{"compound": "chalcopyrite CuGaS2", "space_group": "I-42d", "method": "an optimally tuned hybrid with spin-orbit coupling", "theoretical band gap [eV]": 2.3, "expt.": "band gap 2.4 eV (chalcopyrite)"}
{"compound": "CaFeO(AsO4)", "space_group": "P2_12_12_1", "method": "hybrid DFT (HSE06)", "largest site-resolved magnetic moment [μB]": 3.86, "magnetic polarization J [T]": 0.00, "energy by which FM order is favored over the best competing order [meV per magnetic atom]": -77}
{"compound": "AlCrF6", "space_group": "Fm-3m", "method": "PET-OMat corrected by r2SCAN, by classical dynamics at 300 K", "αL(300 K) from MD with a DFT-corrected MLIP [ppm/°C]": 19.1}
{"compound": "SbSiTe3", "space_group": "R-3", "system": "scheme: MBD-FI, parts: layers", "method": "HSE06+TS (on r2SCAN+rVV10's structures)", "E_exf (HSE06+TS) [meV/Å²]": 15.9}
{"compound": "NaSi2O4(OH)", "space_group": "C2/m", "method": "DFT (r2SCAN)", "ρ_calc [g/cm3]": 2.49, "signed distance to the hull of all other phases (positive above) [meV/atom]": 16, "cohesive energy (E_coh) [eV atom⁻¹]": 5.53}
{"compound": "Hf3V2Ga6 (011) surface", "space_group": "Pmmn", "method": "DFT (r2SCAN)", "work function Φ [eV]": 4.3}
{"compound": "Ag3ZrTe4", "space_group": "P-43m", "method": "DFT (r2SCAN)", "ρ_calc [g/cm3]": 5.75, "signed distance to the hull of all other phases (positive above) [meV/atom]": 55, "cohesive energy (E_coh) [eV atom⁻¹]": 3.33, "DOS at EF [per eV per atom]": 1.11}
{"compound": "CaAg9Al2 (312) surface", "space_group": "I4_1/amd", "method": "DFT (r2SCAN)", "surface formation energy [J/m²]": 1.0}
{"compound": "spinel Cd2GeO4", "method": "hybrid DFT (HSE06)", "theoretical direct gap Eg^dir [eV]": 2.33}
{"compound": "FeSbO4", "space_group": "Cmmm", "method": "hybrid DFT (HSE06)", "theoretical direct gap Eg^dir [eV]": 3.28, "ρ_calc [g/cm3]": 6.06, "signed distance to the hull of all other phases (positive above) [meV/atom]": -68, "expt.": "FeSbO4 (rutile, P42/mnm): density 6 g/cm³ (powder)"}
{"compound": "rock-salt ZrC", "space_group": "Fm-3m", "method": "DFT (r2SCAN)", "total magnetic moment per atom [μB per atom]": 0.0}
{"compound": "K2LiGaF6", "space_group": "Fm-3m", "method": "hybrid DFT (HSE06)", "theoretical direct gap Eg^dir [eV]": 9.03, "theoretical SOC-corrected band gap [eV]": 9.02}
{"compound": "GeV4Te4S4", "space_group": "F-43m", "method": "DFT (r2SCAN)", "stabilization energy of the best altermagnetic state over the best non-altermagnetic state [meV per magnetic atom]": -5.0}
{"compound": "BaPd2InSn (201) surface", "space_group": "P4/nmm", "method": "DFT (r2SCAN)", "work function Φ [eV]": 3.3}
{"compound": "V2B", "space_group": "I4/mcm", "method": "DFT (r2SCAN)", "heat of formation [eV atom⁻¹]": -0.6}
{"compound": "ThFe3Al2", "space_group": "Cmmm", "method": "DFT (r2SCAN)", "K0 [GPa]": 108}